[r²SCAN] PdCu5 intermetallic (P-62m, #189): room-temperature resistivity = 2.8 μΩ-cm
[rev-vdW-DF2] Ta3NbRh4In2 intermetallic (Amm2, #38), biaxially strained by +1.6% in the (010) plane: N(E) within ~0.2 eV of E_F = 0.733 states/eV per atom
[HSE06] double perovskite Ba2ScTaO6 (Fm-3m) (remark: without LO-TO splitting): highest phonon wavenumber at q = 0 (without LO–TO splitting) = 826 cm-1
[rigid-ion Morse (force field)] Mg4O8SiSn (I-4, #82): volume per atom = 12.7 Å³/atom
[HISS] copper manganese zirconium selenide (Cu2MnZrSe4) (Fmm2, #42): computed E_gap = 2.60 eV
[r²SCAN] sodium selenide (NaSe) (Cmce, #64) (remark: doubtful: it relaxed to a cell whose proportions differ from the given one's by over 8%; without LO-TO splitting): highest phonon wavenumber at q = 0 (without LO–TO splitting) = 248 cm-1
[PBEsol] F4LuS4Sc3 (I4mm, #107), biaxially strained by +2.25% in the (110) plane: strain energy E_s = 8.167 meV atom⁻¹, average in-plane normal stress (+ tensile, − compressive) = 3.953 GPa
[HSE12] ordered Ge0.2Si0.8 (Imma, #74): computed minimum direct energy gap = 1.270 eV
[r²SCAN] cesium copper sulfide (CsCuS) (Cmcm, #63) (remark: without LO-TO splitting): highest phonon wavenumber at q = 0 (without LO–TO splitting) = 418 cm-1
[rVV10] HfS3Se5Zr3 (P3m1, #156): E_f = -1.45 eV/atom
[LDA] calcium fluoride (CaF2) (Pnnm, #58): volume per atom = 14.8 Å³/atom [measured: CaF2 (Fm-3m): volume = 13.59 Å³/atom (298 K, diffraction)]
[HISS] Ag2PbS3SeSi (P1, #1): bulk modulus = 37 GPa